Al₄Ir₂Ru₂Mo [P3m1], neutral Ru-on-Ir antisite (next to 7 Al and 1 Ru), 36-atom host supercell, chemical potentials taken from the elemental phases by rev-vdW-DF2 (remark: doubtful: it includes the strain energy of another functional's geometry) -> ΔE_f 1.08 eV
Ga₃LiNa₂S₃Se₃ [P31m] by MACE-MPA-0 (machine-learned potential) -> mean atomic volume 20.0 A^3/atom
Sc2Ni2Sn [P4/mbm] by LDA -> mean atomic volume 15.9 A^3/atom; vs expt.: volume = 17.00 Å³/atom (diffraction)
InGaP2 [Pmn21], (100) surface, 6.1 Å film by HSE06@PBE -> electron affinity 4.12 eV
PtSnSSe₃ [Pm], sheet, 2 monolayers by vdW-DF-cx -> computed VBM–CBM gap 0.87 eV
InTe [R3m], sheet, 1 layer by HSE06 -> valence band maximum below the vacuum level 5.88 eV
ordered CaTe₀.₂₅Se₀.₇₅ [Pm-3m] by PBEsol+D3(BJ) -> mean atomic volume 25.9 A^3/atom
C49 HfSi₂ [Cmcm], neutral vacancy on the Si sublattice (next to 4 Hf and 4 Si), 30-site supercell, μ_Hf at the Hf-rich limit by PET-OMat-S (machine-learned potential) -> ΔE_f 0.71 eV
SbSeBr [Pnma], neutral vacancy on the Sb sublattice, simulation box of 24 atoms by MS2 (remark: doubtful) -> M_tot per cell 0.333 Bohr magnetons, maximum local spin moment 0.105 Bohr magnetons
NiFeB₂ [Amm2], (0 1 0)-oriented surface, t_film = 5.7 Å by RPBE (remark: doubtful: it includes the strain energy of another functional's geometry) -> surface energy 2.83 J/m2
ordered ZnS₀.₅Se₀.₅ [P3m1] by PBEsol -> mean atomic volume 20.8 A^3/atom
Cd3Se2Te [P3m1], As substituting for Te, 1 in 4 by r2SCAN (remark: doubtful: the moment doesn't fit the electron count, so bands are partly filled on this k-mesh) -> M_tot per cell 0.555 Bohr magnetons, maximum local spin moment 0.129 Bohr magnetons
Ni₃Cs₂Se₄ [Fmmm] by PBE -> mean atomic volume 28.5 A^3/atom
ordered AlAs₀.₅Sb₀.₅ [R3m], (11-20)-oriented surface, t_film = 10.5 Å by PBE0@PBE -> valence band maximum below the vacuum level 5.67 eV
NbZr₂CN₂ [Imm2] by SevenNet-l3i5 (machine-learned potential) -> lowest ω_opt(Γ) (< 0 if imaginary) 125.7 cm⁻¹
eta-Sn₄Au [Ccce], (0 0 1)-oriented surface, t_film = 10.0 Å by LDA -> N(E) within ~0.2 eV of E_F 0.459 states/eV per atom